MoSTe, sheet, on the lattice of HfSTe; DFT-PBE (remark: doubtful); magnetic moment: 0.7 μB per atom
SnSb2O6 in #146, +1.5% strain applied along the [11-20] axis; HSE06@PBE; calculated smallest direct gap: 3.076 eV
Al4PAs3 in #25, +3% biaxial strain parallel to (001); DFT-PBEsol; longest distance from As to its first shell of neighbours: 2.492 Å; strain normal to the (001) plane: -3.200 %
Ga4TeSe2S in #156, -4.5% biaxial strain parallel to (0001); PBE+D3(BJ); volume: 24 Å³ per atom
CsGeCl3 in #160; DFT-PBEsol (remark: doubtful); lattice constant c: 9.198 Å
In2Ga3P5 in #160; DFT-PBEsol; lattice constant a: 3.966 Å; lattice constant c: 48.83 Å; density: 4.447 g/cm³; mean distance to the nearest neighbour: 2.399 Å
AsSc3SeTe5 in #8; PBE+D3(BJ) (remark: doubtful); density of states within about 0.2 eV of the Fermi level: 0.227 states/eV per atom
antiperovskite Cr3PtN, magnetic ordering: ferromagnetic; rSCAN; density of states within about 0.4 eV of the Fermi level: 0.874 states/eV per atom; spin polarisation near the Fermi level: 55.79 %; largest spin moment on one atom: 2.071 μB
Cs2AuTlI6 in #123, pressure: 8 GPa; DFT-r2SCAN (remark: doubtful); density of states within about 0.2 eV of the Fermi level: 0.164 states/eV per atom
TiCoGa5 in #123; DFT-PBE; density: 6.986 g/cm³; mean distance to the nearest neighbour: 2.538 Å; lattice constant a: 4.080 Å; lattice constant c: 6.502 Å; mean distance from the Ti site to its 12 nearest neighbours: 2.834 Å
alpha-HFeO2, NSP calculation; WC; volume: 7 Å³ per atom; vs experiment: HFeO2 (Pnma): volume = 8.55 Å³/atom (298 K, diffraction)
TiSi2O6 in #5; GLLB-SC; hole mass (harmonic mean over directions): 3.505 m_e
MoCu5 in #8, with the lattice vectors of MoRu5; DFT (LDA); density of states within about 0.2 eV of the Fermi level: 0.723 states/eV per atom
HgCd2S2Se in #156, -1.6% biaxial strain parallel to (0001); DFT-PBEsol; lattice constant a: 4.125 Å; lattice constant c: 10.42 Å; density: 6.150 g/cm³; mean distance to the nearest neighbour: 2.531 Å; shortest distance from S to its first shell of neighbours: 2.504 Å; longest distance from S to its first shell of neighbours: 2.545 Å
GaAlO3 in #221; revTPSS; density of states within about 0.2 eV of the Fermi level: 0.385 states/eV per atom
InS, atomically thin sheet; PBE0@PBE; electron affinity: 3.8 eV
ZrHf3O8 in #65, under +3.6% shear between [001] and [100]; DFT-PBE; hole mass (harmonic mean over directions): 2.122 m_e; energy relative to the unstrained cell: 5.272 meV/atom; shear stress: 3.655 GPa
Ni2GeSi in Pmc21, -0.5% biaxial strain in the (010) plane; DFT-PBE; volume: 13 Å³ per atom
HfTi3Si2Ge2 in Pm, +2% uniaxial strain along [100], other dimensions held; DFT-PBE; density of states within about 0.2 eV of the Fermi level: 0.306 states/eV per atom; energy relative to the unstrained cell: 5.364 meV/atom; uniaxial stress, positive in tension: 5.087 GPa
CoRuSi2 in P4mm, at 12 GPa; DFT-r2SCAN; calculated band gap: 0.0 eV
fcc Cu, pressure: 9 GPa; DFT-PBEsol; volume: 11 Å³ per atom; vs experiment: Cu (Fm-3m) at ambient pressure: volume = 11.81 Å³/atom (diffraction)
monoclinic In2Ge2O7, pressure: 6 GPa; DFT-r2SCAN; volume: 13 Å³ per atom; vs experiment: In2Ge2O7 (C2/m) at ambient pressure: volume = 12.73 Å³/atom (300 K, diffraction)
GeHfSiO6 in #1; DFT-PBE; calculated band gap: 4.6 eV
SbB3N4 in #44; GFN1-xTB (tight binding); volume: 13 Å³ per atom